When Zn2Sn2Se3Te (space group Cm) is calculated with MACE-MPA-0 (machine-learned potential), the volume is 30.3 Å³/atom.
When Sc2TaNbO8 (space group C2) is calculated with DFT (PBEsol), the volume is 10.8 Å³/atom.
We ran hybrid DFT (HSE06) on SnPbGe4S2Te4 (space group Cm) (ε_biax = +3% in the (001) plane) and found that its volume is 28.3 Å³/atom.
We ran SevenNet-l3i5 (machine-learned potential) on Mg4ZnTe5 (space group R3m) and found that its volume is 33.6 Å³/atom.
We ran CHGNet 0.3.0 (machine-learned potential) on CeFeGe3 (space group I4mm) (-1% uniaxial strain along [001]) and found that its volume is 18.2 Å³/atom.
We ran DFT (PBEsol) on Zr3HfAl8 (space group P3m1) and found that its volume is 17.2 Å³/atom.
When CdLa2 (space group Cmcm) is calculated with hybrid DFT (HSE06), the volume is 33.6 Å³/atom.
When MgVRh2 (space group P4/mmm) is calculated with TM, the volume is 14.2 Å³/atom.
We ran DFT (PBEsol) on Sr3SSe2 (space group P-3m1) and found that its volume is 28.6 Å³/atom.
When ScAg2In4 (space group P4/mmm) is calculated with OFR2, the volume is 21.5 Å³/atom.
When D019 Fe3Ga (ε_biax = +1.6% in the (10-10) plane) is calculated with DFT (r2SCAN), the volume is 12.2 Å³/atom. When unstrained Fe3Ga (Pm-3m) is measured, the volume is 12.67 Å³/atom (diffraction).
We ran r²SCAN+SOC on CsGeSbI6 (space group P312) and found that its volume is 50.8 Å³/atom.
We ran HISS on SrLaSi2 (space group Cmcm) and found that its volume is 26.9 Å³/atom.
We ran AM05 on SnPbSi (space group P-3m1) and found that its volume is 31.6 Å³/atom.
We ran rev-vdW-DF2 on BaPdInAl2 (space group I4mm) and found that its volume is 23.8 Å³/atom.
When Zn3SSeTe (space group Cm) is calculated with DFT (r2SCAN), the volume is 23.4 Å³/atom.